| compound | symmetry | case | theory | result | measured |
|---|---|---|---|---|---|
| AuCu3-type ThSn3 | Pm-3m | - | optB86b-vdW | lowest Γ-point phonon frequency excluding acoustic modes (imaginary reported as negative) 76.76 cm⁻¹ | - |
| w-boron arsenide | - | biaxially strained by -1.2% in the (0001) plane | PBEsol | lowest Γ-point phonon frequency excluding acoustic modes (imaginary reported as negative) 130.7 cm⁻¹; average electronic part of the relative permittivity 9.668 | - |
| rhombohedral InGa₂Al₂As₅ | R3m | - | PET-MAD-S 1.6 (machine-learned potential) | lowest Γ-point phonon frequency excluding acoustic modes (imaginary reported as negative) 40.17 cm⁻¹ | - |
| orthorhombic La₂Cl₃I₃ | Amm2 | under uniaxial strain of +1.5% in the [100] direction, other dimensions fixed | PBE+D3(BJ) | lowest Γ-point phonon frequency excluding acoustic modes (imaginary reported as negative) 46.72 cm⁻¹; average electronic part of the relative permittivity 5.007 | - |
| Mo₂SeS₃ | - | 2D slab, both in-plane lattice constants changed by +0.8% | LDA | lowest Γ-point phonon frequency excluding acoustic modes (imaginary reported as negative) 138.0 cm⁻¹ | - |
| hexagonal WMoS₂Se₂ | P-6m2 | uniaxial [1-100] strain of +1% | PET-OMat-S+D3(BJ) (machine-learned potential) | lowest Γ-point phonon frequency excluding acoustic modes (imaginary reported as negative) 23.93 cm⁻¹ | - |
| cubic Ta₃Si | Pm-3n | at the lattice parameters of V₃Si | PBEsol | lowest Γ-point phonon frequency excluding acoustic modes (imaginary reported as negative) 117.9 cm⁻¹ | - |
| monoclinic Ca₂Bi₂O₅ | P2₁/c | - | MACE-MPA-0 (machine-learned potential) | lowest Γ-point phonon frequency excluding acoustic modes (imaginary reported as negative) -104.3 cm⁻¹ | - |
| δ1-molybdenum mononitride | - | uniaxial [1-100] strain of -2% | PBEsol | lowest Γ-point phonon frequency excluding acoustic modes (imaginary reported as negative) 502.4 cm⁻¹ | - |
| rhombohedral CdSiN₂ | R3m | (0001)-plane biaxial strain: +1%, cell clamped out of plane | PET-MAD-S 1.6 (machine-learned potential) | lowest Γ-point phonon frequency excluding acoustic modes (imaginary reported as negative) 128.1 cm⁻¹ | - |
| orthorhombic TiTaAl₆ | Cmmm | - | PET-OMAD-S (machine-learned potential) | lowest Γ-point phonon frequency excluding acoustic modes (imaginary reported as negative) 124.0 cm⁻¹ | - |
| cubic perovskite KMgF3 | Pm-3m | - | PBEsol+D3(BJ) | lowest Γ-point phonon frequency excluding acoustic modes (imaginary reported as negative) 153.0 cm⁻¹; average electronic part of the relative permittivity 2.126; directionally averaged long-wavelength refractive index 1.458; signed birefringence (n_ε − n_ω) 0.000 | electronic permittivity = 1.85 (single crystal, infrared reflectivity at room temperature), refractive index = 1.404 (powder, at 589 nm, grain immersion) |
| hexagonal Pd₆Ge₂Si | P-6 | - | PET-OMat-S (machine-learned potential) | lowest Γ-point phonon frequency excluding acoustic modes (imaginary reported as negative) 32.12 cm⁻¹ | - |
| hexagonal close-packed magnesium metal | - | (11-20)-plane biaxial strain: -2.4%, cell clamped out of plane | vdW-DF-cx | lowest Γ-point phonon frequency excluding acoustic modes (imaginary reported as negative) 153.8 cm⁻¹ | - |
| rhombohedral InGa₃Sb₄ | R3m | under 2 GPa | PBE | lowest Γ-point phonon frequency excluding acoustic modes (imaginary reported as negative) 27.90 cm⁻¹ | - |
| monoclinic SnSiO₄ | C2/c | - | rigid-ion Morse (force field) | lowest Γ-point phonon frequency excluding acoustic modes (imaginary reported as negative) -36.17 cm⁻¹ | - |